Task: estimate the PBEsol result for LaIr3Ge2 (P6/mmm) (+3% uniaxial strain along [1-100], other dimensions held).
Answer: mean distance to the nearest neighbour 2.641 Å, shortest distance from Ir to its first shell of neighbours 2.509 Å and longest distance from Ir to its first shell of neighbours 2.880 Å

Q: What does PBE give for Nb₃AsP₂ (Cm, No. 8) (under biaxial strain of +0.75% in the (001) plane)?
A: The lattice constant a is 12.11 Å, the lattice constant b is 3.424 Å, the lattice constant c is 10.06 Å, the density is 6.898 g/cm³, the mean distance to the nearest neighbour is 2.556 Å and the shortest distance from P to its first shell of neighbours is 2.522 Å.

Task: estimate the PBE result for zinc-blende GaAs (F-43m).
Answer: bulk modulus 63 GPa
Measurements on GaAs (F-43m) find a bulk modulus of 75.5 GPa (300 K, adiabatic).

Task: estimate the PBE result for Ta₂NbCrN₄ (P3m1, No. 156) (under biaxial strain of +3.6% in the (0001) plane) (remark: doubtful).
Answer: lattice constant a 3.309 Å, lattice constant c 10.80 Å, density 9.123 g/cm³, mean distance to the nearest neighbour 1.965 Å, shortest distance from N to its first shell of neighbours 1.911 Å and longest distance from N to its first shell of neighbours 2.174 Å

Task: estimate the PBEsol result for RuMo₂Pd (P4/mmm, No. 123) (using the RuFe₂Pd cell parameters).
Answer: computed band gap 0.00 eV

Task: estimate the PW91 result for GeSi₂O₆ (C222, No. 21).
Answer: volume 14.9 Å³/atom

Task: estimate the PBEsol result for InSe (I4/mcm).
Answer: volume 26.5 Å³/atom

Task: estimate the HSE06@PBE result for ordered Mg₀.₂₅Zn₀.₇₅O (Pmm2, No. 25) (under biaxial strain of -3% in the (001) plane).
Answer: computed smallest direct gap 2.994 eV
Experimentally, Mg0.25Zn0.75O (alloy, wurtzite, P63mc) has a band gap of 3.8 eV (film, 300 K, optical absorption).

Q: What does PBE give for an isolated sheet of As₄P₃I₃ (ε_biax = +2% in plane) (remark: doubtful)?
A: The electron affinity is 5.07 eV.

Task: estimate the SevenNet-0 (machine-learned potential) result for KAlNb2O6 (I-42m) (remark: without LO-TO splitting).
Answer: highest zone-center phonon frequency 715 cm-1

Q: What does PBEsol give for MgZnO2 (Pmc21) (+0.8% uniaxial strain along [100])?
A: The longest distance from O to its first shell of neighbours is 1.989 Å and the mean transverse strain is -0.301 %.

Q: What does GW (G₀W₀@LDA) give for Li₂O (Fm3̄m, No. 225) (at 8 gigapascals)?
A: The computed smallest direct gap is 9.026 eV.

Task: estimate the PET-OMat-S (machine-learned potential) result for NbTa₅IrPt (Pmm2, No. 25).
Answer: formation energy -0.46 eV/atom

Task: estimate the r²SCAN result for InLiO (P4/mmm) (remark: doubtful: it includes the strain energy of another functional's geometry).
Answer: formation energy -1.26 eV/atom

Task: estimate the r²SCAN result for AuCu5Sn6 (P-3m1) (at 4 GPa).
Answer: computed band gap 0.00 eV

Task: estimate the PBEsol result for Pb2HfZrO6 (P4/mmm).
Answer: volume 14.1 Å³/atom

Task: estimate the PW91 result for CdHgSTe (P3m1) (+1% biaxial strain in the (0001) plane).
Answer: lowest optical phonon at the zone centre (negative if imaginary) 23.67 cm⁻¹

Task: estimate the PBE result for NaLiV₄O₈ (F4̄3m, No. 216) (using the NaLiTi₄O₈ cell parameters).
Answer: mean distance to the nearest neighbour 2.025 Å and mean distance from the V site to its 6 nearest neighbours 2.016 Å

Task: estimate the rVV10 result for TiMoTe₄ (P6̄m2, No. 187).
Answer: volume 27.5 Å³/atom

Q: What does MACE-MPA-0 (machine-learned potential) give for BaWP₂O₈ (C2/m, No. 12)?
A: The shear modulus (Hill average) is 26.46 GPa and the Young's modulus (Hill average) is 68.39 GPa.

Task: estimate the LDA result for B2 AuZn (Pm3̄m, No. 221).
Answer: volume 14.9 Å³/atom
When it is measured, the volume is 15.48 Å³/atom (diffraction).

Q: What does CHGNet 0.3.0 (machine-learned potential) give for Be2MgZn2O5 (Cm) (-3% biaxial strain in the (001) plane)?
A: The volume is 9.7 Å³/atom.

Task: estimate the r²SCAN+D3(BJ) result for beta-GaSe.
Answer: volume 24.5 Å³/atom
Measurements on it find a volume of 24.24 Å³/atom (diffraction).

Task: estimate the LDA result for Sr₂MgWO₆ (I4/m, No. 87) (under uniaxial strain of +1% in the [001] direction, other dimensions fixed).
Answer: mean distance to the nearest neighbour 2.058 Å, shortest distance from O to its first shell of neighbours 1.914 Å and longest distance from O to its first shell of neighbours 2.064 Å

Task: estimate the PBEsol result for ScCu₂AlO₄ (C2/m, No. 12) (under biaxial strain of +0.5% in the (001) plane).
Answer: volume 11.4 Å³/atom

Q: What does PET-OMAD-S (machine-learned potential) give for ordered CoGe₀.₂₅Si₀.₇₅ (R3, No. 146)?
A: The lowest optical phonon at the zone centre (negative if imaginary) is 171.5 cm⁻¹.

Task: estimate the PBE+D3(BJ) result for HfPd₂Te₄Se₂ (P3m1, No. 156) (under biaxial strain of +0.8% in the (0001) plane).
Answer: volume 24.1 Å³/atom

Q: What does PBE give for PtPdCo₂ (C2/m, No. 12)?
A: The density of states within about 0.2 eV of the Fermi level is 1.040 states/eV per atom, the mean Fermi velocity is 3.202 10⁵ m/s, the spin polarisation near the Fermi level is -69.14 % and the largest spin moment on one atom is 1.910 μB.

Q: What does rVV10 give for InPS₂ (P6̄m2, No. 187)?
A: The volume is 21.9 Å³/atom.

Task: estimate the rev-vdW-DF2 result for CdGe2I6 (P-3m1) (+3% biaxial strain in the (0001) plane).
Answer: computed band gap 1.81 eV

Q: What does PBEsol give for ZnFe2Se4 (Fd-3m) (no spin) (remark: doubtful: it includes the strain energy of another functional's geometry)?
A: The energy relative to the ferromagnetic start is 26.60 meV per Fe atom.

Task: estimate the PBEsol result for Si3GeO8 (C2).
Answer: hole mass (harmonic mean over directions) 2.408 m_e